{"compound": "perovskite HoGaO₃", "method": "HSE06 hybrid DFT", "remark": "4f levels left out", "computed E_g (direct) [eV]": 5.92}
{"compound": "Cu1 Hf1 Se3 Tl1", "space_group": "Cmcm, no. 63", "method": "HSE06 hybrid DFT", "computed E_g (direct) [eV]": 1.30, "computed band gap with SOC [eV]": 1.21, "D_calc [g/cm³]": 7.83, "energy above the lowest-energy combination of other phases [meV/atom]": -11}
{"compound": "HoAsO₄ (holmium arsenate)", "space_group": "I4₁/a, no. 88", "method": "HSE06 hybrid DFT", "remark": "4f levels left out", "computed E_g (direct) [eV]": 6.10}
{"compound": "chalcopyrite CuGaS2", "space_group": "I-42d", "expt.": "band gap 2.38 eV (chalcopyrite, 298 K), density 4.4 g/cm³ (gallite, calculated from lattice constants, X-ray cell)", "method": "HSEsol", "computed E_g (direct) [eV]": 2.20, "D_calc [g/cm³]": 4.47, "energy above the lowest-energy combination of other phases [meV/atom]": -115}
{"compound": "In1 Sb3 Te6", "space_group": "P2₁/m, no. 11", "method": "HSE06 hybrid DFT", "computed E_g (direct) [eV]": 0.53}
{"compound": "NaSbS₂ (sodium antimony disulfide)", "space_group": "C2/c, no. 15", "expt.": "NaSbS2 (alloy, Fm-3m): smallest direct gap 2.0 eV (film, optical absorption); NaSbS2 (β, NaCl type, high-temperature modification, Fm-3m): density 3.6 g/cm³ (X-ray density)", "method": "HSE06+D3", "computed E_g (direct) [eV]": 1.19, "D_calc [g/cm³]": 3.90, "energy above the lowest-energy combination of other phases [meV/atom]": -61}
{"compound": "O6 Ra1 Sr1 Ti2", "space_group": "I4mm, no. 107", "method": "HSE06 hybrid DFT", "computed E_g (direct) [eV]": 3.44, "computed band gap with SOC [eV]": 3.44, "D_calc [g/cm³]": 6.53, "energy above the lowest-energy combination of other phases [meV/atom]": 32}
{"compound": "Mn3FeS6", "space_group": "P1", "method": "HSE06 hybrid DFT", "computed E_g (direct) [eV]": 2.07}
{"compound": "Cl2 Cs1 K1 O8", "space_group": "R3̄m, no. 166", "method": "r2SCANh", "computed E_g (direct) [eV]": 7.75, "computed band gap with SOC [eV]": 7.74, "D_calc [g/cm³]": 3.00, "energy above the lowest-energy combination of other phases [meV/atom]": 40}
{"compound": "Al2 B2 Ba1 O7", "space_group": "R32, no. 155", "expt.": "optical gap 6.19 eV", "method": "HSE06 hybrid DFT", "computed E_g (direct) [eV]": 6.43, "computed band gap with SOC [eV]": 6.38}
{"compound": "Ag2 B1 Ga1 O4", "space_group": "I4̄, no. 82", "method": "r2SCAN meta-GGA", "computed E_g (direct) [eV]": 1.25}
{"compound": "Ba3 O7 Zr2", "space_group": "I4/mmm, no. 139", "method": "r2SCANh", "computed E_g (direct) [eV]": 4.70, "computed band gap with SOC [eV]": 4.57, "D_calc [g/cm³]": 6.11, "energy above the lowest-energy combination of other phases [meV/atom]": -1}
{"compound": "Ba2 F2 S3 Sn1", "space_group": "Pnma, no. 62", "method": "HSE06 hybrid DFT", "computed E_g (direct) [eV]": 3.46}
{"compound": "ordered Ga₀.₂₅Al₀.₇₅P", "space_group": "P4̄3m, no. 215", "method": "HSE06 hybrid DFT", "computed E_g (direct) [eV]": 2.31}
{"compound": "AgCuTiTe3", "space_group": "C2/m", "method": "HSE06 hybrid DFT", "computed E_g (direct) [eV]": 0.71}
{"compound": "KNdW₂O₈ (potassium neodymium tungstate)", "space_group": "C2/m, no. 12", "method": "HSE06 hybrid DFT", "remark": "4f levels left out", "computed E_g (direct) [eV]": 5.24, "computed band gap with SOC [eV]": 5.16}
{"compound": "Ga4 O9 V2", "space_group": "P3̄c1, no. 165", "method": "HSE06 hybrid DFT", "computed E_g (direct) [eV]": 2.49, "computed band gap with SOC [eV]": 2.49}
{"compound": "S3 Sc1 Tb1", "space_group": "Pnma, no. 62", "method": "HSE06 hybrid DFT", "remark": "4f levels left out", "computed E_g (direct) [eV]": 2.94}
{"compound": "Gd2 Hg1 S4", "space_group": "Fd3̄m, no. 227", "method": "HSE06 hybrid DFT", "computed E_g (direct) [eV]": 1.17, "computed band gap with SOC [eV]": 1.12}
{"compound": "In3 S5 Tl1", "space_group": "C2/m, no. 12", "method": "HSE06 hybrid DFT", "computed E_g (direct) [eV]": 2.64}
{"compound": "Ga4GeSb2Se", "space_group": "I-42m", "method": "HSE06 hybrid DFT", "computed E_g (direct) [eV]": 0.65}
{"compound": "wurtzite magnesium selenide", "space_group": "P6₃mc, no. 186", "expt.": "MgSe (rock salt, Fm-3m): density 4.21 g/cm³; MgSe (zinc blende, F-43m): band gap 4.05 eV (300 K); MgSe (zincblende, F-43m): band gap 4.0 eV", "method": "HSE06 hybrid DFT", "computed E_g (direct) [eV]": 3.60, "computed band gap with SOC [eV]": 3.49, "D_calc [g/cm³]": 3.25, "energy above the lowest-energy combination of other phases [meV/atom]": -698}
{"compound": "B2 O6 Sn1 Zr1", "space_group": "R3̄, no. 148", "method": "HSE06 hybrid DFT", "computed E_g (direct) [eV]": 4.65, "computed band gap with SOC [eV]": 4.54}
{"compound": "Ba2ZnO3", "space_group": "C2/c", "method": "HSE06 hybrid DFT", "computed E_g (direct) [eV]": 4.44, "D_calc [g/cm³]": 6.15, "energy above the lowest-energy combination of other phases [meV/atom]": -18}
{"compound": "ordered Sr₀.₅Ca₀.₅O₂", "space_group": "P4/mmm, no. 123", "method": "HSE06 hybrid DFT", "computed E_g (direct) [eV]": 4.77}
{"compound": "grattarolaite (Fe₃O₃(PO₄))", "space_group": "R3m, no. 160", "method": "r2SCAN+U", "computed E_g (direct) [eV]": 2.76}
{"compound": "Al1 Ga2 Te3", "space_group": "C2/m, no. 12", "method": "HSE06 hybrid DFT", "computed E_g (direct) [eV]": 1.99}
{"compound": "Bi2 O5 Sn1", "space_group": "Pnma, no. 62", "method": "HSE06 hybrid DFT", "computed E_g (direct) [eV]": 2.85, "computed band gap with SOC [eV]": 2.09}
{"compound": "Mo1 O6 Sc2", "space_group": "P4₂/mnm, no. 136", "method": "HSE06 hybrid DFT", "computed E_g (direct) [eV]": 3.16, "computed band gap with SOC [eV]": 3.14, "D_calc [g/cm³]": 4.49, "energy above the lowest-energy combination of other phases [meV/atom]": 98}
{"compound": "Ga1 Si1 Te1", "space_group": "R3̄m, no. 166", "method": "HSE06 hybrid DFT", "computed E_g (direct) [eV]": 1.62}
{"compound": "Ca4ZnO5", "space_group": "I4", "method": "HSE06 hybrid DFT", "computed E_g (direct) [eV]": 4.94}
{"compound": "LuZn3P3", "space_group": "P63/mmc", "method": "HSE06 hybrid DFT", "computed E_g (direct) [eV]": 2.09}